compound, symmetry, case, functional, remark, V/N [Å³ per atom], experiment
tin ditelluride (SnTe2), P-3m1, -, rVV10, -, 32.9, -
Mg3CuAl3Si2, P-62m, -, LDA, -, 16.4, -
SrMg2H6, P4/mmm, external pressure of 16 GPa, HSE06, -, 10.0, -
Cd2SnSiP4, I-4, -, r2SCAN+rVV10, -, 23.1, -
Tl2PdO2, Cmc21, -, HSE06, doubtful: it relaxed to a cell whose proportions differ from the given one's by over 8%, 21.8, -
AlInGa2S4Se2, P1, +1.6% uniaxial strain along [010], PBEsol, -, 23.5, -
gamma′-TiCo3, -, -, rSCAN, doubtful, 11.5, volume = 11.80 Å³/atom (diffraction)
SiCl3, R-3, external pressure of 4 GPa, optPBE-vdW, -, 23.7, -
ordered In0.4Ga0.6Sb0.4As0.6, Imm2, -, optPBE-vdW, -, 29.0, -
Ba2LaSbO6, Fm-3m, -, r2SCAN+D3(BJ), -, 16.1, -
ordered In0.5Al1.5NAs, P3m1, external pressure of 5 GPa, rev-vdW-DF2, -, 17.0, -
NaBaBiWO6, F-43m, -, PBEsol, -, 15.1, -
LaRhAs, I41md, -, rVV10, -, 22.9, volume = 21.84 Å³/atom (diffraction)
Y3CoAl3Sn2, P-62m, -, MACE-MPA-0 (machine-learned potential), -, 21.5, -
lead diselenide (PbSe2), I4/mcm, external pressure of 1 GPa, HSE12s, -, 26.5, -
NaInS2, I-42d, -, r2SCAN, -, 26.5, NaInS2 (R-3m): volume = 20.76 Å³/atom (diffraction)
PtAg3, Pm-3m, biaxially strained by +2% in the (111) plane, PBEsol, -, 16.4, -
InAl2As2P, Cm, -, r2SCAN, -, 23.8, -
V2In3, C2/m, -, r2SCAN, -, 19.1, -
Mg2C3, Pnnm, -1.2% biaxial strain in the (001) plane, LDA, -, 11.9, -
Ta2WMoN4, Amm2, -, PBEsol, -, 10.3, -
CsGeTlCl6, P312, -, PBEsol, -, 34.4, -
Ba3Ti2S6, I4/mmm, biaxially strained by +0.5% in the (001) plane, MACE-MPA-0 (machine-learned potential), -, 26.2, -
ordered NiSn1.25Ge0.75, P-43m, -, rMS-RPBEl, -, 18.4, -
Sc2Si2Se7, C2/m, -, r2SCAN+rVV10, -, 25.8, -
Sn2Pb3Se2Te3, R3m, uniaxial strain ε = -1.6% along [1-100], HSE06, -, 31.3, -
Li2ZnSiSe4, I-4, -, r2SCAN50, -, 22.3, -
YScAg4, C2/m, biaxially strained by +0.5% in the (010) plane, LDA, -, 18.7, -
WNi3In2, P4/mmm, -, MS0, -, 14.2, -
CaPtTe, I41md, -, PBEsol, -, 24.4, -
Sc2RuIn, P4/mmm, at 1 GPa, r2SCAN-L, -, 19.3, "Sc2RuIn (P4/mmm) at ambient pressure: volume = 19.23 Å³/atom (293 K, diffraction)"
Co3RuPd4Si4, I-42m, -, r2SCAN+rVV10, -, 13.0, -